Formula & Space group & Functional & Volume per atom [Å3/atom] & experiment \\
\hline
AcP & Fm-3m & r²SCAN+rVV10 & 31.1 & - \\
La1 Mn2 Te8 Th1 & P4mm & r²SCAN+rVV10 & 32.4 & - \\
Bi1 Fe2 Gd1 O6 & R3 & r2SCAN & 12.0 & - \\
AlSnF5 & P212121 & r²SCAN0 & 13.5 & - \\
Pt2 Sc1 Si1 & Cmcm & PBEsol & 15.6 & - \\
Bi2 Nb1 Rb7 Sb2 & P21 & r²SCANh & 44.2 & - \\
La1 N1 & R3m & r²SCAN+D4 & 18.6 & La1 N1 (Fm-3m): volume 18.62 Å³/atom (diffraction) \\
CeTa3S6 & R32 & r2SCAN & 21.1 & - \\
CdTi2O5 & Cmcm & r2SCAN & 11.6 & - \\
S2 V1 & I4/m & r2SCAN & 20.1 & - \\
Mn2 O6 Pd1 & Pnma & r²SCAN+U & 10.4 & - \\
Bi3 Na1 & Pmmm & r²SCAN+rVV10 & 31.2 & - \\
Mg1 Mo1 O4 & P-1 & r2SCAN & 16.3 & Mg1 Mo1 O4 (C2/m): volume 13.23 Å³/atom (293 K, diffraction) \\
C2 Ti1 V1 & P4/mmm & r2SCAN & 9.5 & - \\
S4 W1 & Ibam & r²SCAN+rVV10 & 20.6 & - \\
CaV2O6 & I4mm & HSE06 & 13.0 & - \\
Br1 N2 O8 Rh1 Si4 & P21/m & r²SCAN+rVV10 & 15.9 & - \\
Al4 Ca3 Mg2 P2 Si4 & C2/m & r2SCAN & 21.3 & - \\
Cs1 N3 O10 Ti1 & P21 & r²SCAN+rVV10 & 15.0 & - \\
Be2 Mn1 & P63/mmc & r2SCAN & 9.3 & - \\
Rb2HfO3 & Pnma & r²SCAN0 & 22.9 & - \\
B4 Fe1 & Pnnm & r2SCAN & 7.1 & volume 7.28 Å³/atom (diffraction) \\
Al1 H2 K1 Mg3 O12 Si3 & P1 & r2SCAN & 11.3 & - \\
Gd3 O14 Sb1 Ti4 & P21 & r²SCAN+U & 12.1 & - \\
Cu1 Mg3 O4 & I4/mcm & r²SCAN+U & 9.3 & - \\
Be1 Cl6 Er1 Rb1 & P3 & r²SCAN+rVV10 & 29.4 & - \\
HfTi3O8 & P-4m2 & HSE06+D3 & 11.8 & - \\
LaNiAl2 & Cmmm & PBEsol & 19.8 & - \\
Al3 C4 Hf2 & P63/mmc & r2SCAN & 11.7 & - \\
tetradymite-type Bi2Te2Se & - & r²SCAN+rVV10 & 33.1 & - \\
Ca1 O8 Pt6 & Pm-3 & SCAN & 12.2 & - \\
As6 Mo1 Si12 & R-3 & r2SCAN & 22.0 & - \\